Computed values

wurtzite ZnTe (#186) / PET-OMAD-S (machine-learned potential) / volume: 28.0 A^3/atom [measured: volume 27.59 Å³/atom (diffraction)]
CuAu-ordered In₀.₅Al₀.₅As (#115), neutral In vacancy, in-plane strain: -2.4% biaxial, plane: (001), cell size: 32 atoms, μi = μi(pure element) / DFT (LDA) (remark: doubtful: it includes the strain energy of another functional's geometry) / ΔEf: 3.10 eV
Ge1 Pt1 Ru1 Si1 (#4), (001) surface plane, d_slab = 9.9 Å / PET-OMat-S (machine-learned potential) / specific surface energy: 1.35 J/m2
BP, (110) film, about 10 Å thick, with As for the outermost P / LAK / E_vac − E_VBM: 5.49 eV
ordered Hf₀.₇₅Zr₀.₂₅O₂ (#71) / DFT-PBE / average electron effective mass: 0.87 m_0
Ru2 Ta1 Ti1 (#123) / DFT-PBEsol / N(E) within ~0.2 eV of EF: 0.778 states/eV per atom / average Fermi velocity: 3.470 10⁵ m/s
Co1 Fe1 Si4 (#166) / DFT (LDA) / N(E) within ~0.4 eV of EF: 0.581 states/eV per atom
SnGe (P63mc) / PET-OMAD-S (machine-learned potential) / incompressibility: 48 GPa
NiSb3 (Im-3) / AM05 / N(E) within ~0.4 eV of EF: 0.523 states/eV per atom
Cd1 Hg1 Te3 Zn1 (#44) / DFT-PBE / cell parameter a: 4.572 angstrom / cell length b: 4.577 angstrom / length of lattice vector c: 19.53 angstrom / ρ: 6.187 g/cm^3 / ⟨dNN⟩: 2.781 angstrom / shortest interatomic distance: 2.709 angstrom
ordered ScTa₀.₅Nb₀.₅N₂ (#187), (11-20) surface plane, d_slab = 7.7 Å / DFT-PBE / ⟨dNN⟩: 2.103 angstrom / film thickness measured between the outermost atomic centers: 6.165 angstrom / shortest interatomic distance: 1.966 angstrom
TiSiC2 (P3m1), (11-20) surface, 4.9 Å film / DFT-PBE / specific surface energy: 2.01 J/m2
O5 Ta2 (#65), (010) surface plane, d_slab = 6.6 Å / DFT-PBE / electron affinity (EA): 3.71 eV [measured: O5 Ta2 (phase not stated): electron affinity 3.3 eV]
orthorhombic tridymite (SiO₂) (#20) / HSEsol / computed bandgap energy: 7.23 eV [measured: SiO2 (quartz, P3121): band gap 9.0 eV (approximate)]
Al3 As1 P1 Sb1 (#156), (11-20) surface plane, d_slab = 6.2 Å / DFT-PBE / specific surface energy: 0.65 J/m2
C1 Ge1 (#44) / vdW-DF-cx (remark: doubtful: it includes the strain energy of another functional's geometry) / ΔEf: 0.81 eV atom⁻¹
Fe3 Ni2, (001)-oriented slab, ~13 Å thick ({100} of the parent tetragonal lattice), outermost Ni replaced by Pd / DFT-PBEsol / N(E) within ~0.2 eV of EF: 0.802 states/eV per atom / near-EF spin polarization: -52.82 % / maximum site-projected spin moment: 2.803 Bohr magnetons
B1 Ga1 P2 (#156) / DFT (LDA) (remark: doubtful: the gap is so narrow that the bands may be inverted) / directionally averaged hole effective mass (harmonic mean): 0.317 m_0
GeSb2SeTe3 (R3m) / PET-OMAD-S (machine-learned potential) (remark: doubtful: it includes the strain energy of another functional's geometry) / ΔEf: -0.13 eV atom⁻¹
ordered PdGe₀.₅Si₀.₅ (#6) / PET-OMat-S (machine-learned potential) / volume: 15.9 A^3/atom
W2MoSi6 (C222), (001) surface, 6.6 Å film / PET-OMAD-S (machine-learned potential) / specific surface energy: 2.05 J/m2
Cu1 Mg2 (#70), (010) surface plane, d_slab = 6.7 Å / EAM (force field) / specific surface energy: 0.66 J/m2
Hf1 Mg1 O6 Sn1 Zn1 (#146) / SevenNet-0 (machine-learned potential) / Debye temperature (elastic): 479.3 K
NbW (Cmme), (010) surface, 4.5 Å film / DFT-PBEsol / N(E) within ~0.2 eV of EF: 1.240 states/eV per atom